Experiment gives RuSe2 (Pa-3) a volume of 17.42 Å³/atom (diffraction). Within PBEsol, RuSe2 (ruthenium selenide) (Pa-3, No. 205) is found to have a V/N of 17.3 Å³/atom.